| formula | symmetry | case | functional | remark | result | measured |
|---|---|---|---|---|---|---|
| double perovskite Cs2NaInBr6 | - | - | r²SCAN+rVV10 | - | density 4.35 g/cm³; cohesive energy 3.07 eV/atom | - |
| Cs2MgTe2 | Ibam | start: r²SCAN | G₀W₀@r²SCAN | - | least direct gap by G0W0 from r2SCAN 4.25 eV; excess of the least direct gap over the band gap by G0W0 from r2SCAN 0.25 eV | - |
| hexagonal Ba-Au compound BaAu5 | No. 191 | compare: mixture | RPBE | - | volume in RPBE 23.66 Å³ per atom; formation energy in RPBE -0.463 eV per atom | volume = 21.23 Å³/atom (diffraction) |
| monoclinic indium niobium oxide (InNbO4) | No. 13 | - | r2SCAN meta-GGA | - | density 6.22 g/cm³; energy above competing phases -54 meV/atom; cohesive energy 5.88 eV/atom | - |
| Na3SmCl6 | R3 | - | r2SCAN meta-GGA | - | density 2.70 g/cm³; energy above competing phases 12 meV/atom | - |
| monoclinic thallium neodymium telluride (TlNd3Te2) | No. 12 | elements: metals | r2SCAN meta-GGA | - | energy of the cheapest swap of two unlike atoms 0.16 eV | - |
| perovskite NaSbO3 | No. 62 | (1 2 0) surface plane | r2SCAN meta-GGA | - | surface energy 1.43 J/m2 | - |
| monoclinic cadmium titanium oxide (Cd2Ti3O8) | No. 12 | - | r2SCAN meta-GGA | - | bulk modulus 156 GPa | - |
| rhombohedral yttrium indium gallium telluride (Y7In8GaTe16) | No. 166 | (0001) surface plane | r2SCAN meta-GGA | - | surface energy 0.15 J/m2 | - |
| rhombohedral scandium iridium oxide (Sc3IrO6) | No. 148 | hydrogen in an interstitial position | the study of a defect (r²SCAN, against HSE06's band edges) | - | defect's formation energy in mid-gap, under the growth that favours it 1.98 eV | - |
| orthorhombic silver tantalum oxide (AgTa3O8) | No. 72 | neutral vacancy on the oxygen sublattice | r2SCAN meta-GGA | unsure | change of the net moment by a vacancy 0.00 μB | - |
| tetragonal ZrSiS | No. 129 | (0 0 1) surface plane | PET-MAD | - | adsorption energy of whole NH3 by a learned potential, which relaxed the structures -0.64 eV | - |